{"compound": "aluminum monoxide (AlO)", "space_group": "I4/mmm, no. 139", "method": "PBEsol", "highest phonon frequency at q = 0 for the cell used in the calculation [cm^-1]": 716.1}
{"compound": "ordered Rb₀.₅Na₀.₅ZnP", "space_group": "P3̄m1, no. 164", "method": "PET-OMat-S (machine-learned potential)", "Voigt–Reuss–Hill shear modulus [GPa]": 26.77, "Young's modulus (Voigt–Reuss–Hill average) [GPa]": 65.43, "elastic modulus C11 [GPa]": 120.5, "elastic modulus C12 [GPa]": 34.86, "elastic modulus C13 [GPa]": 9.94, "elastic modulus C33 [GPa]": 47.77}
{"compound": "ordered Na₀.₅Li₀.₅SnBr₃", "space_group": "R3, no. 146", "method": "r2SCAN", "lowest Γ-point phonon frequency excluding acoustic modes (imaginary reported as negative) [cm^-1]": 36.02, "one-third of the trace of the high-frequency dielectric tensor": 3.826, "long-wavelength index of refraction (isotropic average)": 1.956}
{"compound": "Mg3PbSe4", "space_group": "I-42m", "method": "PBEsol", "lowest Γ-point phonon frequency excluding acoustic modes (imaginary reported as negative) [cm^-1]": 48.35, "one-third of the trace of the high-frequency dielectric tensor": 5.816, "long-wavelength index of refraction (isotropic average)": 2.412, "optical birefringence (extraordinary minus ordinary)": -0.064}
{"compound": "AsSb3STe5", "space_group": "R3m", "method": "r²SCAN+rVV10", "computed Eg^dir [eV]": 0.449}
{"compound": "1T-silicon ditelluride", "system": "-1% uniaxial strain along [11-20]", "method": "HSE06+D3(BJ)", "lowest Γ-point phonon frequency excluding acoustic modes (imaginary reported as negative) [cm^-1]": 88.91}
{"compound": "AuC₄CuRb₂", "space_group": "Pmmm, no. 47", "method": "WC", "CBM effective mass [m0]": 0.34}
{"compound": "2H-tungsten diselenide", "system": "+1.5% biaxial strain in the (0001) plane", "method": "PBEsol on HSE06 bands+SOC", "electron mobility μ⊥ (perpendicular to the strained plane, T = 300 K) [cm²/(V s)]": 3.419, "isotropically averaged hole mobility (T = 300 K) [cm²/(V s)]": 608.9, "average hole drift mobility in the plane of strain at 300 K [cm²/(V s)]": 721.1, "component of the hole mobility tensor normal to the strained plane at 300 K [cm²/(V s)]": 384.6, "experimental value": "WSe2 (P63/mmc): hole mobility = 80 cm²/(V s) (1e+16 carriers per cm³, 295 K, Hall mobility, Hall coefficient and conductivity); unstrained WSe2 (P63/mmc): electron mobility = 100 cm²/(V s)"}